Q: What does DD-r²SCANH give for TiMnF6 (Fm-3m) (-0.5% biaxial strain in the (111) plane)?
A: The largest spin moment on one atom is 4.681 μB.

Q: What does DFT-r2SCAN give for CuCa2F8 (C2/m) (+3% biaxial strain in the (010) plane)?
A: The theoretical band gap is 0.00 eV.

As measured, C2H5NO2 (P31) at ambient pressure has an optical gap of 4.86 eV (UV-vis transmission).
Q: What does PBEsol+D3(BJ) give for γ-glycine (C2H5NO2) (P31) (at 2 GPa)?
A: The theoretical smallest direct gap is 5.030 eV.

Task: estimate the DFT-PBEsol result for Mg4Se3S (P-43m).
Answer: theoretical smallest direct gap 2.610 eV